Relaxed structures from a DFT study of interstitial Ag in PbZrO3 (Pbam)

They can include metastable forms and reference structures, such as a clean host or a free molecule. Learned potentials proposed many of the starting structures, and made any amorphous part.

A periodic cell (1 Ag, 48 O, 16 Pb and 16 Zr atoms, net moment 1 μB), relaxed in DD-RSH-CAM:
81
Lattice="-5.9157 0 8.2202 5.9157 0 8.2202 0 11.8259 0" pbc="T T T"
O 0.047 0.058 1.799
Zr 1.435 4.549 2.002
Zr -1.408 7.354 2.017
O -0.228 9.028 1.997
O 0.264 2.841 2.061
O 0.022 5.948 2.114
O -1.257 1.565 4.098
Pb 1.047 1.953 4.091
O 1.659 4.197 4.095
Pb 1.902 7.43 4.064
O -1.621 7.711 4.104
Pb -1.23 10.028 4.062
O 1.059 10.163 4.104
Pb -1.868 4.433 4.152
O -2.942 5.926 5.802
O 2.944 5.938 5.912
Zr -1.54 1.428 6.148
O 0.262 2.829 6.138
O -0.009 5.909 6.076
Zr 1.518 10.337 6.145
Zr -4.32 10.433 6.138
O -2.934 0.024 6.25
O -2.694 3.137 6.187
Zr 1.471 4.553 6.177
Zr -1.401 7.344 6.175
O -3.154 8.73 6.234
O 2.777 8.76 6.234
O -0.216 9.022 6.242
O 3.132 3.054 6.322
O 0.039 0.052 6.425
O 2.891 0.107 6.496
Pb 1.352 1.478 7.823
Pb 4.807 10.273 8.048
Pb -4.133 7.729 8.128
O -1.324 1.784 8.186
O 4.662 1.759 8.244
Pb -1.759 4.125 8.169
Pb 4.127 4.116 8.233
O -4.147 4.467 8.204
O 1.729 4.512 8.223
O 4.179 7.335 8.219
O -1.743 7.351 8.202
Pb 1.807 7.722 8.248
O -4.589 10.117 8.206
O 1.312 10.132 8.221
Pb -1.073 10.246 8.253
Pb -4.657 1.452 8.525
O -3.035 0.113 9.957
O -0.027 11.769 10.111
O 2.986 0.012 10.183
Zr -1.422 1.43 10.177
O -2.707 3.132 10.228
O 3.177 3.105 10.189
Zr 1.445 4.481 10.241
Zr -1.409 7.293 10.213
O -3.165 8.724 10.235
O 2.76 8.726 10.193
O -0.172 8.927 10.202
Zr 4.365 1.427 10.27
Zr -4.413 10.336 10.262
Zr 1.587 10.429 10.277
O 0.175 2.881 10.389
O -0.007 5.877 10.356
O -2.951 5.912 10.566
O 2.96 5.937 10.616
Pb -1.797 4.266 12.116
O -1.285 1.626 12.325
Pb 1.149 1.832 12.29
O 1.7 4.146 12.326
Pb 1.896 7.426 12.307
O -1.635 7.6 12.325
Pb -0.965 9.808 12.326
O 1.451 10.271 12.323
Ag -2.881 11.742 12.322
O 0.206 2.848 14.291
O 0.047 5.908 14.344
Zr -1.422 1.481 14.436
Zr 1.435 4.468 14.399
Zr -1.411 7.258 14.415
O -0.177 8.935 14.442
O -0.041 11.752 14.588

A periodic cell (1 Ag, 48 O, 16 Pb and 16 Zr atoms, charge -1), relaxed in DD-RSH-CAM:
81
Lattice="-5.9157 0 8.2202 5.9157 0 8.2202 0 11.8259 0" pbc="T T T"
O 0.047 0.047 1.836
O -0.224 9.001 1.906
Zr 1.441 4.545 2.003
Zr -1.423 7.341 2.009
O 0.273 2.831 2.06
O 0.009 5.931 2.13
O -1.278 1.571 4.097
Pb 1.041 1.939 4.097
O 1.671 4.2 4.096
Pb -1.875 4.438 4.143
Pb 1.892 7.415 4.095
O -1.645 7.735 4.101
Pb -1.311 10.034 4.08
O 0.908 9.967 4.099
O -2.957 5.933 5.766
O 2.947 5.931 5.892
O 0.268 2.828 6.136
O -0.013 5.906 6.057
Zr -4.331 10.442 6.142
Zr 1.551 10.36 6.064
Zr -1.541 1.432 6.153
Zr 4.487 1.449 6.235
O -2.698 3.143 6.193
Zr 1.465 4.547 6.186
Zr -1.412 7.346 6.191
O 2.768 8.748 6.223
O -2.936 0.034 6.275
O 3.147 3.076 6.304
O -3.141 8.734 6.269
O -0.214 8.991 6.298
O 0.045 0.051 6.368
O 2.884 0.163 6.574
Pb 1.36 1.442 7.845
O -1.307 1.786 8.177
O 4.663 1.763 8.244
Pb -1.769 4.133 8.185
Pb 4.127 4.122 8.215
O -4.152 4.484 8.199
O 1.734 4.518 8.224
O -1.75 7.291 8.205
O 4.173 7.291 8.214
Pb -4.165 7.782 8.173
Pb 1.764 7.781 8.232
O -4.571 10.176 8.228
Pb -1.039 10.239 8.213
O 1.335 10.179 8.191
Pb 4.856 10.235 8.195
Pb -4.602 1.413 8.541
O -3.039 0.168 9.865
O 2.983 0.028 10.139
O 2.788 8.75 10.138
O -0.149 8.909 10.117
Zr -1.425 1.43 10.171
O -2.715 3.127 10.203
O 3.188 3.117 10.183
Zr 1.438 4.482 10.244
Zr -1.41 7.293 10.213
O -3.156 8.734 10.209
O -0.019 11.775 10.161
Zr 4.366 1.437 10.264
Zr 1.586 10.436 10.277
O 0.176 2.882 10.39
O -0.006 5.879 10.363
Zr -4.369 10.357 10.355
O -2.954 5.91 10.558
O 2.949 5.941 10.641
Pb -1.819 4.249 12.189
O -1.321 1.637 12.32
Pb 1.127 1.817 12.308
O 1.704 4.137 12.321
Pb 1.881 7.431 12.34
O -1.649 7.619 12.322
Pb -0.968 9.826 12.334
O 1.651 10.273 12.319
Ag -2.88 11.736 12.317
O 0.191 2.865 14.268
O 0.032 5.904 14.308
Zr 1.426 4.468 14.395
Zr -1.41 7.275 14.423
O -0.155 8.913 14.517
O -0.019 11.77 14.485

A periodic cell (1 Ag, 48 O, 16 Pb and 16 Zr atoms, charge -2, net moment 1 μB), relaxed in DD-RSH-CAM with forces of up to 0.10 eV/Å left:
81
Lattice="-5.9157 0 8.2202 5.9157 0 8.2202 0 11.8259 0" pbc="T T T"
O -0.033 11.799 1.699
Zr 1.397 4.485 2.023
Zr -1.437 7.354 2.021
Zr -1.497 1.423 2.087
O 0.189 2.839 2.091
O -0.204 8.979 2.105
O -0.023 5.906 2.204
O -1.008 1.327 4.115
Pb 1.244 1.775 4.123
O 1.681 4.166 4.108
Pb -1.856 4.605 4.134
Pb 1.837 7.273 4.104
O -1.707 7.654 4.108
Pb -1.246 10.033 4.101
O 1.215 10.443 4.11
O 2.896 5.961 5.849
O -2.925 5.856 5.86
O -0.035 5.903 5.998
O -3.018 0.033 6.15
Zr -1.498 1.415 6.139
O 0.192 2.839 6.126
O -0.203 8.981 6.112
O 2.946 0.019 6.246
Zr 4.327 1.506 6.194
O -2.804 3.061 6.222
Zr 1.395 4.496 6.197
Zr -1.443 7.361 6.196
Zr 1.522 10.395 6.152
O 3.157 3.168 6.283
O -3.184 8.677 6.34
O 2.764 8.759 6.255
O -0.029 11.8 6.533
Pb -4.819 1.494 8.096
O -1.4 1.754 8.184
Pb -1.833 4.122 8.157
O -4.201 4.511 8.221
O 1.703 4.533 8.214
O -1.7 7.293 8.225
O 4.211 7.302 8.214
Pb -4.132 7.755 8.231
Pb 1.789 7.751 8.212
O -4.625 10.08 8.192
Pb -1.088 10.366 8.244
Pb 4.827 10.363 8.182
Pb 1.11 1.486 8.328
O 4.524 1.746 8.26
Pb 4.084 4.132 8.287
O 1.29 10.072 8.252
O -0.045 0.025 9.723
O 2.718 8.669 10.114
O -2.95 0.004 10.208
O 0.172 2.841 10.171
O 3.114 3.075 10.18
O -2.744 3.166 10.165
Zr -1.429 7.298 10.241
O -3.157 8.755 10.183
O 2.89 0.037 10.289
Zr -1.567 1.496 10.259
Zr 1.383 4.484 10.253
O -0.02 5.901 10.313
Zr -4.396 10.405 10.288
O -0.234 8.996 10.378
Zr 1.482 10.37 10.396
O 2.99 5.863 10.58
O -3.014 5.957 10.587
O -1.686 1.772 12.335
Pb 2.001 1.869 12.301
O 1.585 4.199 12.328
Pb -1.856 4.271 12.327
O -1.648 7.546 12.329
Pb 1.823 7.52 12.307
O 2.03 9.826 12.332
Pb -1.645 9.869 12.3
Ag 0.003 0.146 12.362
O -0.026 5.9 14.349
O -0.22 8.992 14.296
Zr 1.493 10.356 14.266
Zr 1.372 4.483 14.402
Zr -1.427 7.309 14.412
O 0.155 2.852 14.508
O -0.05 0.022 14.913

A periodic cell (1 Ag, 48 O, 16 Pb and 16 Zr atoms, charge -3), relaxed in DD-RSH-CAM with forces of up to 0.13 eV/Å left:
81
Lattice="-5.9157 0 8.2202 5.9157 0 8.2202 0 11.8259 0" pbc="T T T"
O -0.2 5.747 1.907
O 0.144 2.764 2.02
O -0.006 8.832 2.034
Zr 1.474 4.507 2.057
Zr -1.418 7.452 2.066
O -0.052 11.758 2.442
Pb -1.613 4.321 3.992
Pb 0.98 1.64 4.101
O -1.364 1.78 4.123
O 1.272 4.291 4.117
O -1.469 7.42 4.113
Pb 1.579 7.705 4.114
O 1.403 10.054 4.115
Pb -1.055 10.45 4.132
O -0.048 11.754 5.801
O -3.076 5.937 5.944
O -2.952 0.004 6.072
Zr -4.374 4.432 6.101
Zr -4.315 10.392 6.15
Zr -1.559 1.508 6.235
Zr 4.383 1.507 6.196
O 0.139 2.765 6.246
Zr 1.468 4.509 6.171
O 2.733 6.05 6.218
Zr -1.42 7.442 6.157
O -0.02 8.843 6.194
Zr 1.522 10.432 6.219
O 2.986 11.783 6.212
O 2.951 2.935 6.34
O -0.177 5.77 6.343
O -3.063 8.786 6.33
O -2.888 2.962 6.454
O 2.819 8.836 6.483
Pb 4.765 10.444 7.886
O -1.192 1.24 8.233
O 4.701 1.245 8.219
Pb -4.578 1.887 8.237
Pb 1.299 1.877 8.171
O -4.628 4.253 8.197
Pb 4.667 4.804 8.167
O -1.74 7.192 8.227
O 4.178 7.184 8.225
Pb 1.837 7.571 8.165
O -4.715 10.415 8.209
O 1.204 10.416 8.243
O 1.302 4.241 8.264
Pb -1.249 4.816 8.261
Pb -4.076 7.57 8.281
Pb -1.148 10.444 8.554
O -0.138 5.819 9.98
O -3.088 8.85 9.963
O -2.957 2.939 10.099
O 3.108 3.032 10.073
O 2.858 8.789 10.119
Zr 4.365 1.496 10.209
O -3.193 6.063 10.232
O -0.136 8.883 10.232
Zr -4.395 10.434 10.231
O -2.934 11.793 10.241
Zr -1.527 1.503 10.256
O 0.228 2.675 10.312
Zr 1.523 4.425 10.347
Zr 1.599 10.396 10.303
O -0.146 11.611 10.332
O 2.946 0.025 10.387
Zr -1.507 7.458 10.394
O 2.841 5.929 10.535
O -1.358 1.336 12.335
Pb 1.204 1.647 12.34
Ag -2.328 3.598 12.332
O 2.106 3.761 12.348
Pb -0.492 5.418 12.334
Pb 1.808 7.444 12.332
O -2.132 8.063 12.334
O 1.304 10.258 12.336
Pb -1.138 10.547 12.337
Zr -1.51 7.452 14.273
O -0.145 11.615 14.341
O 0.207 2.688 14.367
O -0.146 8.886 14.44
O -0.129 5.82 14.682

A periodic cell (1 Ag, 48 O, 16 Pb and 16 Zr atoms, charge -4, net moment 1 μB), relaxed in DD-RSH-CAM with forces of up to 0.12 eV/Å left:
81
Lattice="-5.9157 0 8.2202 5.9157 0 8.2202 0 11.8259 0" pbc="T T T"
O -0.032 11.815 1.682
Zr 1.416 4.484 2.03
Zr -1.428 7.346 2.023
Zr -1.538 1.456 2.144
O 0.207 2.829 2.053
O -0.193 8.99 2.069
O -0.003 5.91 2.228
O -0.893 1.304 4.113
Pb 1.331 1.721 4.12
O 1.685 4.115 4.107
Pb -1.916 4.562 4.107
Pb 1.885 7.27 4.108
O -1.693 7.68 4.11
Pb -1.287 10.077 4.109
O 0.959 10.524 4.109
O -2.943 5.887 5.812
O 2.933 5.924 5.764
O -0.005 5.908 5.989
O -3 0.019 6.123
Zr -1.533 1.447 6.081
O -0.196 8.991 6.149
Zr 1.589 10.357 6.09
Zr 4.393 1.489 6.192
O 0.21 2.828 6.164
Zr 1.419 4.485 6.188
Zr -1.426 7.344 6.195
O 2.851 0.139 6.302
O -2.797 3.096 6.262
O 3.156 3.148 6.32
O -3.141 8.716 6.328
O 2.732 8.659 6.359
O -0.027 11.814 6.539
Pb 1.124 1.399 8.128
Pb -1.063 10.368 8.134
O -1.408 1.733 8.157
Pb -1.799 4.097 8.181
O -4.206 4.568 8.226
O 1.702 4.576 8.211
O -1.695 7.23 8.209
O 4.225 7.224 8.23
Pb -4.169 7.753 8.182
O -4.548 10.126 8.248
O 1.361 10.123 8.189
Pb -4.799 1.402 8.318
O 4.509 1.731 8.283
Pb 4.119 4.101 8.254
Pb 1.747 7.745 8.259
Pb 4.847 10.374 8.312
O -0.029 0.006 9.695
O -3.069 0.146 10.132
O -2.748 3.157 10.123
O -3.177 8.668 10.089
O 2.787 8.728 10.099
O -0.064 8.872 10.113
Zr -1.522 1.485 10.246
O 0.109 2.892 10.151
O 3.129 3.114 10.158
Zr 1.36 4.46 10.245
Zr -1.405 7.366 10.242
O 2.913 0.02 10.305
Zr -4.327 10.363 10.349
Zr 1.467 10.352 10.329
O -0.048 5.884 10.379
O 2.97 5.894 10.627
O -2.986 5.928 10.674
Ag -0.016 0.058 12.327
Pb 1.973 1.746 12.321
O -1.765 1.774 12.328
O 1.604 4.131 12.328
Pb -1.817 4.269 12.32
Pb 1.816 7.539 12.345
O -1.636 7.743 12.33
O 1.832 9.889 12.33
Pb -1.93 10.1 12.34
O -0.036 5.894 14.279
Zr 1.458 10.359 14.33
Zr 1.357 4.455 14.411
Zr -1.406 7.364 14.419
O 0.094 2.901 14.512
O -0.069 8.875 14.544
O -0.031 0.005 14.969

A periodic cell (1 Ag, 48 O, 16 Pb and 16 Zr atoms, charge -5), relaxed in DD-RSH-CAM with forces of up to 0.10 eV/Å left:
81
Lattice="-5.9157 0 8.2202 5.9157 0 8.2202 0 11.8259 0" pbc="T T T"
O -0.192 9.08 1.784
O -0.144 3.135 2.033
Zr -1.481 1.438 2.108
O 0.083 6.058 2.112
Zr -1.372 7.365 2.058
Zr 1.463 10.391 2.101
Zr 1.502 4.518 2.152
O -0.03 11.819 2.903
Pb -1.519 4.141 3.978
O -1.604 7.589 4.107
Pb 1.905 7.564 4.06
Pb 1.134 1.43 4.244
O -1.203 1.862 4.222
O 1.192 4.354 4.165
O 1.388 9.995 4.156
Pb -1.204 10.419 4.362
O -2.891 3.117 5.827
O 0.079 0.052 5.854
O -2.848 11.744 5.898
O 3.013 2.979 5.955
O 2.994 5.918 6.026
O -2.952 5.966 6.028
O -3.215 8.725 6.106
O 3.034 11.779 6.071
Zr 1.562 4.494 6.165
O 0.088 6.016 6.207
Zr -1.381 7.32 6.16
O 2.737 8.674 6.241
Zr 1.58 10.314 6.188
Zr -1.621 1.494 6.291
O -0.226 9.072 6.265
O 0.029 2.927 6.603
Pb -5.318 0.564 8.215
O -0.957 0.806 8.217
Pb 1.184 1.549 8.227
O 4.343 1.745 8.217
Ag -3.48 2.441 8.223
Pb 4.84 4.112 8.213
Pb -1.258 4.232 8.214
O -4.575 4.492 8.22
O 1.711 4.579 8.217
Pb 1.907 7.235 8.215
O 4.201 7.258 8.218
O -1.744 7.53 8.218
Pb -4.074 7.729 8.208
O -4.089 10.209 8.218
Pb -1.215 10.187 8.221
Pb 4.501 10.195 8.223
O 1.23 10.49 8.217
O 0.027 2.928 9.836
Zr -1.623 1.493 10.146
O 0.082 6.009 10.225
O 2.737 8.672 10.198
O -0.226 9.072 10.173
Zr 1.58 10.31 10.248
Zr 1.563 4.495 10.272
Zr -1.386 7.317 10.274
O -3.21 8.724 10.329
O 2.996 5.917 10.409
O -2.95 5.959 10.416
O 3.037 11.774 10.362
O 3.009 2.976 10.472
O -2.845 11.742 10.534
O 0.086 0.057 10.577
O -2.899 3.111 10.63
Pb -1.201 10.405 12.076
Pb 1.136 1.429 12.191
O -1.201 1.861 12.215
O 1.206 4.36 12.273
O -1.602 7.593 12.329
O 1.383 10.001 12.28
Pb -1.53 4.137 12.449
Pb 1.905 7.559 12.378
O -0.031 11.82 13.53
Zr -1.477 1.436 14.329
Zr 1.505 4.517 14.283
O 0.085 6.06 14.33
Zr 1.459 10.398 14.339
O -0.138 3.133 14.406
Zr -1.372 7.364 14.376
O -0.191 9.081 14.65

A periodic cell (1 Ag, 48 O, 16 Pb and 16 Zr atoms, charge +3, net moment 2 μB), relaxed in DD-RSH-CAM with forces of up to 0.14 eV/Å left:
81
Lattice="-5.9157 0 8.2202 5.9157 0 8.2202 0 11.8259 0" pbc="T T T"
O 0.017 0.041 1.95
O 0.033 3.004 1.968
Zr -1.407 7.364 2.04
Zr 1.416 4.59 2.066
O -0.255 9.061 2.052
O -0.01 5.956 2.16
Pb -1.78 4.304 3.907
O 1.655 4.274 4.113
O -1.639 7.701 4.117
Pb -1.139 10.04 4.134
O 1.233 10.204 4.107
O -1.335 1.642 4.153
Pb 1.865 7.391 4.227
Pb 1.221 1.577 4.706
O 2.985 5.921 5.887
O 2.86 0.047 6.044
O -2.907 5.894 6.001
O 0.056 0.088 6.142
O 3.124 3.06 6.074
O 0.082 6 6.107
Zr -4.401 10.257 6.138
Zr -1.525 1.384 6.166
Zr 4.319 1.387 6.154
O 0.184 2.854 6.211
Zr 1.417 4.544 6.194
Zr -1.414 7.32 6.154
O 2.733 8.703 6.192
O -0.227 9.047 6.184
Zr 1.516 10.323 6.16
O -3.105 0.09 6.331
O -3.12 8.76 6.268
O -2.943 2.918 6.439
Pb -4.524 1.512 7.394
O -1.238 1.644 8.239
O 4.367 1.686 8.208
Pb 4.204 4.016 8.227
Pb -1.872 4.113 8.227
O 1.76 4.381 8.226
O -4.184 4.571 8.231
O -1.648 7.488 8.231
O 4.205 7.484 8.228
Pb -4.034 7.612 8.233
Pb 1.81 7.695 8.227
O -4.676 10.117 8.232
O 1.294 10.138 8.223
Pb 4.843 10.236 8.21
Pb -1.146 10.048 8.285
Pb 1.133 1.595 8.351
O 0.06 0.037 10.148
Ag -4.388 1.532 10.102
O -2.821 3.013 10.173
Zr 1.449 4.529 10.245
O -3.127 8.74 10.2
O 2.942 0.014 10.304
Zr -1.44 1.367 10.302
Zr 4.351 1.411 10.288
O 0.251 2.82 10.264
O 3.173 3.124 10.316
Zr -1.405 7.293 10.293
O 2.7 8.687 10.265
O -0.241 9.04 10.272
Zr -4.389 10.264 10.295
Zr 1.549 10.405 10.3
O -2.94 11.784 10.255
O 0.105 5.992 10.36
O -2.924 5.924 10.477
O 2.989 5.918 10.596
Pb 1.192 1.821 12.17
Pb 1.857 7.427 12.16
O -1.22 1.607 12.326
O 1.665 4.168 12.35
O -1.62 7.688 12.339
Pb -1.162 10.011 12.275
O 1.241 10.229 12.337
Pb -1.895 4.316 12.452
O -0.016 5.926 14.318
Zr 1.446 4.613 14.386
Zr -1.41 7.343 14.41
O -0.245 9.063 14.41
O 0.185 2.854 14.451
O 0.044 0.078 14.623

A periodic cell (48 O, 16 Pb and 16 Zr atoms), relaxed in DD-RSH-CAM with forces of up to 0.11 eV/Å left:
80
Lattice="-5.9157 0 8.2202 5.9157 0 8.2202 0 11.8259 0" pbc="T T T"
O 0.079 2.838 2.194
O -0.078 5.797 2.194
O 0.074 8.755 2.197
O -0.071 11.7 2.181
Pb -1.434 10.742 3.849
Pb 1.455 1.893 3.87
Pb -1.495 4.844 3.872
Pb 1.483 7.793 3.858
O -1.451 1.266 4.132
O 1.491 4.228 4.137
O -1.493 7.177 4.137
O 1.485 10.14 4.135
Zr -1.485 1.563 6.13
Zr 1.477 4.527 6.14
Zr -1.475 7.484 6.138
Zr -4.413 10.433 6.133
Zr 1.508 10.437 6.134
O -3.026 2.843 6.31
O 0.097 2.822 6.272
O 2.885 2.844 6.301
O -2.88 5.792 6.296
O -0.091 5.784 6.28
O 3.034 5.797 6.312
O -3.036 8.75 6.307
O 0.085 8.747 6.286
O 2.874 8.748 6.306
O -2.864 11.71 6.308
O -0.063 11.701 6.287
O 3.051 11.715 6.306
Pb -4.459 1.883 7.968
Pb 1.457 1.88 7.967
Pb -1.493 4.826 7.957
Pb 4.435 4.848 7.982
Pb -4.453 7.797 7.964
Pb 1.475 7.798 7.969
Pb -1.422 10.752 7.973
Pb 4.497 10.76 7.984
O -1.426 1.274 8.244
O 4.483 1.274 8.245
O -4.456 4.225 8.245
O 1.453 4.224 8.248
O -1.466 7.176 8.245
O 4.456 7.186 8.245
O -4.477 10.137 8.243
O 1.449 10.141 8.243
Zr -1.49 1.568 10.244
Zr 4.425 1.569 10.245
Zr -4.443 4.521 10.243
Zr 1.476 4.526 10.247
Zr -1.481 7.476 10.239
Zr 4.438 7.48 10.247
Zr -4.418 10.439 10.243
Zr 1.5 10.437 10.242
O -3.044 2.832 10.401
O 0.071 2.849 10.431
O 2.866 2.83 10.39
O -2.871 5.78 10.391
O -0.074 5.806 10.429
O 3.048 5.783 10.391
O -3.052 8.74 10.388
O 2.867 8.74 10.393
O 0.07 8.755 10.414
O -2.853 11.699 10.387
O -0.063 11.709 10.411
O 3.061 11.696 10.397
Pb 1.441 1.878 12.082
Pb -1.488 4.832 12.064
Pb 1.464 7.795 12.079
Pb -1.436 10.748 12.082
O -1.459 1.26 12.354
O 1.503 4.223 12.355
O -1.516 7.184 12.352
O 1.478 10.14 12.352
Zr -1.484 1.566 14.356
Zr 1.474 4.522 14.354
Zr -1.478 7.481 14.351
O 0.097 2.824 14.491
O -0.09 5.787 14.504
O 0.086 8.742 14.5
O -0.068 11.699 14.506

A periodic cell (1 Ag, 48 O, 16 Pb and 16 Zr atoms, charge -1), relaxed in r2SCAN with forces of up to 0.17 eV/Å left:
81
Lattice="-5.9157 0 8.2202 5.9157 0 8.2202 0 11.8259 0" pbc="T T T"
O -0.131 8.945 1.697
O 0.235 2.821 1.992
Zr 1.447 4.483 2.01
Zr -1.41 7.396 2.039
Zr 1.506 10.351 2.116
O 0.022 5.932 2.199
O -0.078 11.762 2.38
O -1.45 1.768 4.096
Pb 0.995 1.788 4.1
O 1.737 4.154 4.096
Pb -1.781 4.441 4.085
Pb 1.778 7.369 4.118
O -1.627 7.802 4.1
O 0.962 9.697 4.098
Pb -1.264 10.363 4.114
O -2.933 5.942 5.733
O -0.056 11.779 5.822
O 3.023 5.865 5.886
O 0.058 5.961 6.002
Zr 1.516 10.356 6.078
Zr -1.51 1.478 6.176
Zr 4.454 1.468 6.226
O 0.21 2.844 6.188
Zr 1.46 4.471 6.184
Zr -1.401 7.39 6.16
Zr -4.35 10.391 6.163
O -2.999 0.088 6.262
O 2.779 8.738 6.347
O -2.742 3.126 6.416
O 3.139 3.077 6.437
O -3.099 8.774 6.455
O -0.154 8.969 6.49
O 2.855 0.161 6.572
Pb 1.453 1.328 8.128
O -1.075 1.32 8.179
O 4.854 1.296 8.242
Pb -1.736 4.367 8.218
Pb 4.182 4.353 8.174
O -4.133 4.768 8.195
O 1.77 4.774 8.227
O -1.751 7.041 8.203
O 4.161 7.037 8.215
Pb -4.175 7.508 8.229
Pb 1.747 7.502 8.191
Pb -1.185 10.292 8.222
Pb 4.726 10.294 8.191
O -4.756 10.682 8.222
O 1.156 10.677 8.194
Pb -4.49 1.344 8.282
O -3.088 0.19 9.878
O 2.842 8.799 9.946
O -2.731 3.128 10.024
O 3.194 3.142 10.006
O -0.119 8.951 10.026
O -3.114 8.765 10.057
O 2.878 0.122 10.153
Zr -1.466 1.47 10.18
Zr 4.405 1.47 10.241
O 0.17 2.863 10.248
Zr -1.412 7.318 10.238
Zr 1.449 4.426 10.268
Zr 1.561 10.379 10.255
O 0.038 5.911 10.422
O -2.923 5.897 10.538
O -0.02 11.813 10.575
O 2.957 5.958 10.689
Pb 1.115 1.457 12.28
O -1.426 1.786 12.321
O 1.753 4.077 12.321
Pb -1.76 4.337 12.265
Pb 1.836 7.342 12.347
O -1.65 7.636 12.321
Pb -0.933 9.927 12.334
O 1.735 10.207 12.317
Ag -2.903 11.728 12.311
O -0.007 11.814 14.063
O 0.087 5.949 14.221
O 0.132 2.893 14.432
Zr 1.447 4.415 14.366
Zr -1.405 7.302 14.401
O -0.139 8.963 14.605

A periodic cell (1 Ag, 48 O, 16 Pb and 16 Zr atoms, charge -2, net moment 1 μB), relaxed in HSE06 with forces of up to 0.32 eV/Å left:
81
Lattice="-5.9157 0 8.2202 5.9157 0 8.2202 0 11.8259 0" pbc="T T T"
O 0.209 2.73 1.957
Zr 1.399 4.406 2.015
O -0.033 5.881 1.982
O -0.189 8.976 1.991
Zr -1.452 7.347 2.065
O -0.062 11.784 2.413
Pb 1.124 1.602 4.107
O -1.317 1.788 4.112
Pb -1.644 4.185 4.082
O 1.274 4.163 4.104
O -1.757 7.28 4.111
O 1.35 10.171 4.112
Pb -1.165 10.45 4.122
Pb 1.259 7.854 4.154
O -0.05 11.794 5.811
O -2.98 0.004 5.994
O 2.95 0.003 6.131
O -3.176 8.738 6.147
O 2.713 8.727 6.102
Zr -1.552 1.44 6.199
Zr 4.357 1.443 6.178
O -2.758 3.089 6.229
Zr 1.421 4.417 6.189
O 0.002 5.91 6.227
Zr -1.451 7.34 6.158
O -0.208 8.996 6.238
Zr -4.408 10.377 6.196
Zr 1.521 10.436 6.197
O 0.213 2.743 6.26
O 3.128 3.077 6.325
O -2.985 5.927 6.545
O 2.918 5.885 6.734
O 4.701 1.345 8.223
O -1.205 1.362 8.221
Pb -4.743 1.772 8.166
O -4.459 4.186 8.178
Pb 4.145 4.453 8.156
Pb 1.829 7.37 8.201
O -1.643 7.646 8.248
O 4.272 7.654 8.191
Pb -1.205 9.999 8.222
Pb 4.717 10 8.223
O -4.684 10.482 8.226
O 1.242 10.489 8.217
Pb 1.17 1.782 8.258
O 1.455 4.177 8.258
Pb -1.782 4.445 8.299
Pb -4.082 7.378 8.252
O -3.007 5.888 9.74
O 2.927 5.927 9.892
O -2.794 3.074 10.098
O -0.222 9.059 10.091
Zr 4.365 1.425 10.24
O 3.174 3.099 10.23
Zr 1.505 10.37 10.248
O -2.987 0.023 10.307
Zr -1.565 1.441 10.265
O 0.183 2.813 10.255
Zr 1.462 4.482 10.304
O -0.063 5.874 10.308
O -3.171 8.746 10.317
O 2.75 8.744 10.299
Zr -4.391 10.422 10.253
Zr -1.482 7.383 10.398
O 2.915 0.018 10.462
O 0.017 0.03 10.631
Pb 1.153 1.34 12.309
O -1.437 1.747 12.331
Pb -0.942 4.086 12.348
O 1.982 4.545 12.329
Ag -2.982 5.787 12.293
Pb 1.658 7.67 12.336
O -0.914 7.91 12.332
O 1.271 10.048 12.333
Pb -1.162 10.26 12.353
O 0.024 0.034 14.031
Zr -1.496 7.368 14.262
O 0.178 2.815 14.426
Zr 1.468 4.48 14.352
O -0.066 5.875 14.353
O -0.244 9.072 14.556

A periodic cell (1 Ag, 48 O, 16 Pb and 16 Zr atoms, charge -1), relaxed in r2SCAN with forces of up to 0.18 eV/Å left:
81
Lattice="-5.9157 0 8.2202 5.9157 0 8.2202 0 11.8259 0" pbc="T T T"
O -0.198 8.987 1.836
O 0.029 0.025 1.954
O 0.253 2.835 2.034
Zr -1.429 7.365 2.016
O 0.008 5.933 2.21
O -1.336 1.628 4.094
Pb 1.045 1.884 4.097
O 1.683 4.155 4.098
Pb -1.798 4.462 4.128
Pb 1.806 7.368 4.094
O -1.652 7.807 4.101
O 0.905 9.858 4.101
Pb -1.354 10.135 4.076
O -2.96 5.942 5.711
O 2.967 5.904 5.817
O -0.013 5.912 5.98
Zr 1.548 10.357 6.06
Zr -1.533 1.456 6.159
Zr 4.464 1.46 6.216
O 0.243 2.835 6.163
Zr 1.46 4.518 6.185
Zr -1.425 7.368 6.185
Zr -4.342 10.41 6.162
O -2.955 0.043 6.279
O 0.024 0.025 6.26
O -2.702 3.166 6.269
O 2.788 8.735 6.295
O 3.132 3.089 6.364
O -3.115 8.734 6.37
O -0.189 8.977 6.372
O 2.886 0.15 6.592
Pb 1.377 1.393 7.93
O -1.242 1.707 8.187
O 4.722 1.673 8.229
Pb -1.709 4.216 8.206
Pb 4.19 4.214 8.194
O -4.134 4.638 8.194
O 1.758 4.683 8.226
O -1.771 7.101 8.205
O 4.15 7.1 8.216
Pb -4.213 7.695 8.205
Pb 1.717 7.689 8.205
O -4.609 10.322 8.235
Pb -1.11 10.297 8.193
O 1.301 10.319 8.185
Pb 4.787 10.292 8.205
Pb -4.571 1.365 8.463
O -3.039 0.164 9.853
O 2.815 8.749 10.04
O 2.965 0.039 10.135
O 3.194 3.148 10.104
O -2.722 3.151 10.143
O -3.136 8.726 10.135
O -0.129 8.909 10.081
Zr -1.446 1.454 10.193
Zr -4.469 4.519 10.223
Zr -1.422 7.311 10.219
Zr 4.38 1.458 10.25
O 0.2 2.857 10.336
Zr 1.452 4.467 10.252
Zr 1.573 10.408 10.253
O -0.03 11.767 10.285
O -0.01 5.873 10.445
Zr -4.374 10.357 10.36
O -2.952 5.909 10.622
O 2.948 5.949 10.703
Pb -1.776 4.342 12.224
O -1.353 1.696 12.321
Pb 1.149 1.736 12.312
O 1.725 4.069 12.318
Pb 1.817 7.393 12.334
O -1.644 7.657 12.322
Pb -0.948 9.886 12.331
O 1.752 10.196 12.318
Ag -2.887 11.715 12.317
O 0.04 5.909 14.223
O 0.197 2.852 14.316
Zr 1.445 4.455 14.384
Zr -1.421 7.292 14.413
O -0.031 11.76 14.355
O -0.136 8.913 14.558
